{"formula": "Cu2Ge", "sg": "P4/nmm", "xc": "DFT (PBEsol)", "volume [Å³ per atom]": 13}
{"formula": "Ta2MoPd9", "sg": "P4/mmm", "case": "+3.6% biaxial strain in the (001) plane", "xc": "MACE-MPA-0 (machine-learned potential)", "volume [Å³ per atom]": 16}
{"formula": "C2N2S2Se", "sg": "Pnma", "case": "+2.4% (001) biaxial strain", "lab value": "unstrained C2N2S2Se (Pnma): volume 20.39 Å³/atom (diffraction)", "xc": "rVV10", "volume [Å³ per atom]": 20}
{"formula": "SnPd2Cu", "sg": "P4/mmm", "xc": "DFT (PBEsol)", "volume [Å³ per atom]": 15}